YAuCuIn, (110) film, about 10 Å thick, with Ag for the outermost Au by DFT-LDA → work function Φ 3.8 eV
(100) Ag2 In1 Mg2 surface [P4/mbm, #127], 11.3 Å thick by mBEEF → work function Φ 3.8 eV
(110) As1 La2 Te1 surface [P4/mmm, #123], 15.6 Å thick by GGA-PBEsol → work function Φ 3.0 eV
(001) Co1 Ni2 surface [I41/amd, #141], 5.2 Å thick by r²SCAN → work function Φ 4.7 eV
(10-10) Ag1 In1 surface [P6/mmm, #191], 18.1 Å thick by r²SCAN → work function Φ 4.1 eV
(100) Ni2 Pd5 surface [I4/mmm, #139], 5.4 Å thick by GGA-PBEsol (remark: doubtful: the cells may differ in a second way, such as a distortion that only some of them made, so their differences needn't come from the stated change) → work function Φ 5.0 eV
(11-20) delafossite PdCoO2 surface [R-3m, #166], 4.2 Å thick by GGA-PBEsol → work function Φ 4.6 eV [observed: PdCoO2 (R-3m): work function = 7.8 eV (single crystal, (0001) face, scanning tunnelling microscopy)]
(100) La7 Sr1 surface [Immm, #71], 9.2 Å thick by HSE → work function Φ 2.8 eV
(110) Al1 Zn3 Zr4 surface [P4/mmm, #123], 10.8 Å thick by GGA-PBEsol → work function Φ 3.9 eV
Ag1 Ba1 Pd1 Zn1, slab cut parallel to the (11-20) plane, approx. thickness 9 Å, Cu instead of the outermost Ag by GGA-PBEsol → work function Φ 3.2 eV
(001) Lu1 Sn2 surface [Cmcm, #63], 10.6 Å thick by HSE12 → work function Φ 4.0 eV
Ag5 In1 Sr1, slab cut parallel to the (100) plane, around 7 Å in thickness by GGA-PBEsol → work function Φ 4.1 eV